PET-OMat-S (machine-learned potential) predicts that TaVMoO8 (Cm) (-1% uniaxial strain along [001]) has a V/N of 13.7 Å3/atom.
PET-OMAD-S (machine-learned potential) predicts that ordered W0.5Mo0.5N (P3m1) has an E_f of -0.50 eV atom⁻¹.
rigid-ion Morse (force field) gives MgZn5O6 (P3m1) an isotropic shear modulus μ (Hill approximation) of 37.59 GPa, an E_Hill of 103.8 GPa, a C11 of 205.4 GPa, a C12 of 135.2 GPa, a C13 of 117.1 GPa and a C33 of 168.0 GPa.
PET-OMat-S (machine-learned potential) predicts that RhPt2Pd2Au3 (P2/m) has a V/N of 16.1 Å3/atom.
r2SCAN gives Pb2SnTiO6 (Pmm2) (+6.75% shear strain between [100] and [010]) a theoretical lowest direct band-gap energy E_dir of 2.298 eV.
PBE predicts that ferroelectric LiNbO3 (R3c) (+2.4% biaxial strain in the (10-10) plane) has a theoretical lowest direct band-gap energy E_dir of 3.372 eV. Experiment gives unstrained LiNbO3 (R3c) a smallest direct gap of 4.0 eV (single crystal, 298 K, direct transition).
PBEsol+D3(BJ) predicts that 8H-ZnS (under biaxial strain of -2% in the (0001) plane) has a direction-averaged hole mass mh (harmonic mean) of 0.427 m_e. Experiment gives unstrained ZnS (phase not stated) a hole mass of 0.58 m_e.
PBE+D3(BJ) gives zinc-blende InP (F-43m) a V/N of 25.5 Å3/atom. In the lab, it shows a volume of 25.27 Å³/atom (diffraction).
revPBE predicts that Mn3GaN (Pm-3m) has a theoretical band gap Eg of 0.00 eV.
r2SCAN gives MgHfO3 (R3m) a B0 of 133 GPa.
PBEsol gives Ca2BiNbO6 (P4/mmm) a V/N of 14.7 Å3/atom.
PBE gives CsInMoWO8 (P3m1) a theoretical lowest direct band-gap energy E_dir of 4.191 eV.
PBEsol predicts that InS (Pnma) has a ρ of 5.342 g/cm³, a mean nearest-neighbour (NN) spacing of 2.573 Å, a length of lattice vector a of 9.184 Å, a unit cell dimension b of 3.786 Å, a lattice constant c of 5.252 Å and a shortest In–X distance (X any atom) of 2.573 Å. Experiment gives InS (Pnma) a = 10.642, b = 3.94, c = 4.442 Å (diffraction, on the paper's own axes). Experiment gives InS (Pnnm) a density of 5.18 g/cm³.
PBEsol gives tetragonal CaCl2 (at 3 GPa) a direction-averaged hole mass mh (harmonic mean) of 1.921 m_e.
rSCAN predicts that Ti6BiSb (P-6m2) (remark: doubtful: it includes the strain energy of another functional's geometry) has an E_f of -0.25 eV atom⁻¹.
r2SCAN gives Au2PdInSn4 (P2/m) a ⟨d⟩ from the Pd site to its 8 NNs of 2.763 Å.
LDA predicts that rhombohedral CsGeI3 has a V/N of 39.0 Å3/atom. Experiment gives CsGeI3 (R3m) a volume of 42.79 Å³/atom (293 K, diffraction).
HSEsol gives MnGeN2 (P3m1) (remark: not the ground state) a net spin moment of 1.21 μ_B/atom.
PBE+D3(BJ) predicts that SiO2 (I41/amd) has an E_f of -2.62 eV atom⁻¹. In experiments on SiO2 (P3121), the formation enthalpy is -910.9 kJ/mol (298 K, Kubaschewski thermochemical tables).
SevenNet-0 (machine-learned potential) gives Sb2Hf2O7 (Fd-3m) a V/N of 13.6 Å3/atom.
SevenNet-0 (machine-learned potential) predicts that Ba2NdNbO6 (C2/m) has an E_f of -3.01 eV atom⁻¹.
PBE predicts that MgCo7O8 (P3m1) (uniaxially strained by +1.5% along [0001]) (remark: not the ground state) has an avg. transverse strain εT of -0.513 %.
PBEsol predicts that ordered Ge0.25Si0.75 (P-4m2) (with the lattice vectors of SnSi3) (remark: without LO-TO splitting) has a highest Γ-point phonon frequency of 425 cm⁻¹. When Ge0.25Si0.75 (diamond-type random alloy, Fd-3m) is measured, the highest zone-centre phonon is 502 cm⁻¹ (film, 300 K, Raman scattering).
PBE gives CoAg2Al2 (R-3m) (spins ferromagnetic) an average DOS within approximately ±0.4 eV of the Fermi level of 0.533 states/eV per atom, a spin polarisation of the electronic states near the Fermi level of -18.81 % and a highest spin magnetic moment among all atomic sites of 0.572 Bohr magnetons.